{"formula": "LuYO3", "sg": "P3m1, #156", "case": "+3% biaxial strain in the (0001) plane, other dimensions held", "xc": "DFT-PBE", "remark": "without LO-TO splitting", "highest Γ-point phonon frequency [cm^-1]": 467}
{"formula": "cubic boron arsenide", "sg": "F-43m, #216", "xc": "HSE03", "computed smallest valence-to-conduction band gap at the same k-point [eV]": 3.904, "observed": "smallest direct gap 4.12 eV (zinc blende, 300 K, spectroscopic ellipsometry)"}
{"formula": "GeTe (germanium telluride)", "sg": "F-43m, #216", "xc": "DFT (r2SCAN)", "E − E_rocksalt [meV per atom]": 276.3}
{"formula": "Al2PBi", "sg": "P3m1", "xc": "PET-OMat-S (machine-learned potential)", "lowest q = 0 optical phonon frequency ν_opt (minus sign if imaginary) [cm^-1]": 26.78}
{"formula": "SnHfPb2O6", "sg": "I4mm, #107", "xc": "HSE03", "computed VBM–CBM gap [eV]": 3.29}
{"formula": "Al5InN6", "sg": "P3m1, #156", "case": "-2.4% biaxial strain in the (0001) plane", "xc": "HSE06@PBE", "computed smallest valence-to-conduction band gap at the same k-point [eV]": 2.533}
{"formula": "MgSnN2 (magnesium tin nitride)", "sg": "P3m1, #156", "case": "at 8 GPa", "xc": "DFT-PBEsol", "unit-cell parameter a [Å]": 3.361, "lattice parameter c [Å]": 5.417, "ρ [g/cm³]": 5.358, "avg. NN distance rNN [Å]": 2.013, "min. Mg–1NN distance [Å]": 2.021, "maximum first-shell bond length around magnesium [Å]": 2.079}
{"formula": "TiWO5", "sg": "Amm2", "xc": "DFT-PBE", "remark": "doubtful: it includes the strain energy of another functional's geometry", "E_form [eV per atom]": -2.41}
{"formula": "Pd", "sg": "Fm-3m", "xc": "DFT (LDA)", "average volume per atom [Å3/atom]": 14.2, "observed": "volume 14.71 Å³/atom (diffraction)"}
{"formula": "alpha-cesium chloride", "sg": "Pm-3m, #221", "case": "-0.75% biaxial strain in the (001) plane", "xc": "AM05", "average volume per atom [Å3/atom]": 34.7, "observed": "unstrained CsCl (Pm-3m): volume 34.84 Å³/atom (diffraction)"}
{"formula": "Ta3Cd2", "sg": "P4/mbm, #127", "xc": "PET-OMat-S (machine-learned potential)", "average volume per atom [Å3/atom]": 19.3}
{"formula": "HfZrS4", "sg": "P-3m1", "case": "+3% biaxial strain in the (0001) plane", "xc": "DFT (LDA)", "elastic strain energy [meV per atom]": 19.52, "average in-plane stress (σxx + σyy)/2 (tensile > 0) [GPa]": 4.785}
{"formula": "PbFI", "case": "sheet, +1.5% biaxial strain in its plane", "xc": "DFT-PBE", "avg. NN distance rNN [Å]": 2.868, "distance between the outermost atomic planes [Å]": 6.122, "min. I–1NN distance [Å]": 3.422, "maximum first-shell bond length around iodine [Å]": 3.734}
{"formula": "InAg2", "sg": "Cm, #8", "case": "+2.4% biaxial strain in the (001) plane, other dimensions held", "xc": "LAK", "N(E) within ~0.2 eV of EF [states/eV per atom]": 0.230}
{"formula": "CoNiGeSi", "sg": "Pm", "case": "-1% biaxial strain in the (001) plane", "xc": "LAK", "N(E) within ~0.4 eV of EF [states/eV per atom]": 0.287}
{"formula": "Ag5Ir5YNa", "sg": "Cmm2, #35", "case": "at 6 GPa", "xc": "DFT-PBE", "N(E) within ~0.4 eV of EF [states/eV per atom]": 0.619}
{"formula": "GeTiO3", "sg": "Amm2, #38", "xc": "MACE-MPA-0 (machine-learned potential)", "average volume per atom [Å3/atom]": 12.5}
{"formula": "ZrSnGe2", "sg": "P-4m2, #115", "xc": "DFT-PBEsol", "remark": "doubtful", "N(E) within ~0.2 eV of EF [states/eV per atom]": 0.247}
{"formula": "simple cubic germanium", "xc": "DFT-PBE", "elastic stiffness constant C44 [GPa]": 11.71, "νH": 0.345, "polycrystalline P-wave velocity [km s⁻¹]": 4.061, "aggregate shear-wave velocity VS [km s⁻¹]": 1.977, "Debye temperature from elastic constants [K]": 244.1, "observed": "Ge (Fd-3m): longitudinal speed of sound 5.18 km/s (293 K); Ge (cubic, Fd-3m): Poisson's ratio 0.278, transverse speed of sound 3.2 km/s; Ge (phase not stated): Debye temperature 373 K (calorimetric, crystalline)"}
{"formula": "rhombohedral BiFeO3", "sg": "R3c", "case": "+3.6% biaxial strain in the (0001) plane, other dimensions held", "xc": "WC", "harmonic average of the effective mass of holes over crystal directions [m_e]": 3.390, "largest on-site spin moment [μB]": 3.629, "observed": "unstrained BiFeO3 (rhombohedrally distorted perovskite, R3c): ordered moment 4.11 μB (single crystal, for Fe)"}
{"formula": "LuNbSe4", "sg": "P-6m2", "xc": "PBE+rVV10L", "N(E) within ~0.2 eV of EF [states/eV per atom]": 1.063}
{"formula": "GaTlPAs", "sg": "Pmm2, #25", "case": "+1% uniaxial strain along [001]", "xc": "DFT (LDA)", "remark": "without LO-TO splitting", "highest Γ-point phonon frequency [cm^-1]": 329}
{"formula": "Hg2CdTe3", "sg": "Imm2, #44", "xc": "DFT-PBEsol", "unit-cell parameter a [Å]": 4.611, "lattice constant b [Å]": 13.81, "lattice parameter c [Å]": 6.498, "ρ [g/cm³]": 7.195, "avg. NN distance rNN [Å]": 2.816}
{"formula": "MnFeB8", "sg": "P2/m, #10", "xc": "SevenNet-l3i5 (machine-learned potential)", "remark": "without LO-TO splitting", "highest Γ-point phonon frequency [cm^-1]": 924}